We ran vdW-DF-cx on BaFe<sub>2</sub>Se<sub>3</sub> in Pnma, no. 62 and found that its V/N is 22.8 Å3/atom. In experiments on BaFe2Se3 (Pnma), the volume is 24.50 Å³/atom (5 K, diffraction). We ran LAK on CsErZnTe3 in Cmcm and found that its V/N is 37.8 Å3/atom. As measured, it has a volume of 35.01 Å³/atom (153 K, diffraction). When Ba2B10O17 in P-1 is calculated with HSE (remark: it relaxed far from the starting structure), the V/N is 10.9 Å3/atom. When it is measured, the volume is 10.64 Å³/atom (296 K, diffraction). We ran B3LYP on Zn3P2S8 in P-4n2 and found that its V/N is 23.1 Å3/atom. Measurements on Zn3P2S8 (P-4n2) find a volume of 21.31 Å³/atom (diffraction). We ran r²SCAN+rVV10 on β-silver(I) iodide in P6<sub>3</sub>mc, no. 186 and found that its V/N is 34.6 Å3/atom. As measured, it has a volume of 34.03 Å³/atom (diffraction). We ran SCAN on Sr<sub>2</sub>Bi<sub>2</sub>O<sub>5</sub> in Pnma, no. 62 and found that its V/N is 18.7 Å3/atom. When HgCl<sub>2</sub> (mercury dichloride) in Pnma, no. 62 is calculated with HSE (remark: it relaxed far from the starting structure), the V/N is 32.5 Å3/atom. Measurements on it find a volume of 27.37 Å³/atom (diffraction). When vacancy-ordered double perovskite rubidium hexabromostannate(IV) is calculated with RPBE, the V/N is 42.5 Å3/atom. We ran GGA-PBE on cubic cesium tin(IV) bromide and found that its V/N is 39.6 Å3/atom. We ran r²SCAN+D3 on K<sub>2</sub>Ce(PO<sub>4</sub>)<sub>2</sub> in I4<sub>1</sub>/amd, no. 141 and found that its V/N is 15.9 Å3/atom. Experiment gives it a volume of 15.86 Å³/atom (diffraction). We ran r²SCAN0 on Pd<sub>2</sub>ZrGa in Fm-3m, no. 225 and found that its V/N is 16.3 Å3/atom. When Gd(NO<sub>3</sub>)(OH)<sub>2</sub> in P2<sub>1</sub>, no. 4 is calculated with PBE+D3, the V/N is 10.1 Å3/atom. Experiment gives Gd(NO3)(OH)2 (P21) a volume of 10.11 Å³/atom (296 K, diffraction). We ran vdW-DF-cx on cubic diantimony trioxide and found that its V/N is 16.9 Å3/atom. Experimentally, it has a volume of 17.34 Å³/atom (diffraction). When CoP2 in P21/c is calculated with r²SCAN, the V/N is 12.9 Å3/atom. We ran vdW-DF3-opt2 on chalcopyrite copper aluminum sulfide in I-42d, no. 122 and found that its V/N is 18.4 Å3/atom. In experiments on it, the volume is 18.57 Å³/atom (diffraction). We ran HSE06+D3 on Sc2Co in I4/mcm and found that its V/N is 18.5 Å3/atom. Measurements on Sc2Co (I4/mcm) find a volume of 19.04 Å³/atom (diffraction). We ran RPBE on 6H-Ba<sub>3</sub>ZnSb<sub>2</sub>O<sub>9</sub> and found that its V/N is 15.4 Å3/atom. In the lab, it shows a volume of 14.29 Å³/atom (diffraction). We ran B3LYP on MgAl2O4 spinel in Fd-3m and found that its V/N is 9.6 Å3/atom. In experiments on MgAl2O4 (Fd-3m), the volume is 9.87 Å³/atom (diffraction). We ran AM05 on GdPd in Cmcm, no. 63 and found that its V/N is 22.1 Å3/atom. As measured, it has a volume of 22.41 Å³/atom (diffraction). When LiN<sub>3</sub> (lithium azide) in C2/m, no. 12 is calculated with r²SCAN+rVV10, the V/N is 10.4 Å3/atom. We ran GGA-PBEsol on CrC<sub>6</sub>O<sub>6</sub> (chromium carbonyl) in Pnma, no. 62 and found that its V/N is 18.6 Å3/atom. In experiments on CrC6O6 (Pnma), the volume is 15.90 Å³/atom (diffraction). We ran PBE+D3 on YB4 in P4/mbm and found that its V/N is 9.9 Å3/atom. Experimentally, it has a volume of 10.16 Å³/atom (diffraction). We ran PBE+U on orthorhombic lanthanum orthoferrite in Pnma, no. 62 and found that its V/N is 12.5 Å3/atom. In the lab, it shows a volume of 12.14 Å³/atom (275 K, diffraction). We ran HSE on YGa<sub>2</sub> in P6/mmm, no. 191 and found that its V/N is 21.0 Å3/atom. As measured, it has a volume of 21.10 Å³/atom (diffraction). When 1T-titanium(IV) sulfide is calculated with MACE-MPA-0 (a learned potential that was trained on PBE), at its own relaxed structure and not DFT's, the V/N is 20.9 Å3/atom. As measured, it has a volume of 18.96 Å³/atom (diffraction). When monoclinic zinc diarsenide is calculated with vdW-DF2, the V/N is 26.7 Å3/atom. In experiments on it, the volume is 23.29 Å³/atom (diffraction). We ran PBE0 on Li<sub>2</sub>In<sub>2</sub>GeS<sub>6</sub> in Cc, no. 9 and found that its V/N is 23.1 Å3/atom. As measured, it has a volume of 22.29 Å³/atom (296 K, diffraction). We ran r²SCAN+rVV10 on HfAu<sub>3</sub> in Pmmn, no. 59 and found that its V/N is 17.7 Å3/atom. When pyrite-type silicon diphosphide in Pa-3, no. 205 is calculated with OFR2, the V/N is 15.6 Å3/atom. When SiP2 (Pa-3) is measured, the volume is 15.36 Å³/atom (diffraction). When RbH2PO4 in I-42d is calculated with LAK, the V/N is 12.7 Å3/atom. When RbH2PO4 (Fdd2) is measured, the volume is 13.04 Å³/atom (diffraction). We ran MS2 on rock-salt ZrC in Fm-3m and found that its V/N is 12.9 Å3/atom. When ZrC (Fm-3m) is measured, the volume is 12.98 Å³/atom (298 K, diffraction). We ran r²SCAN on Sc5Si3 in P63/mcm and found that its V/N is 19.6 Å3/atom.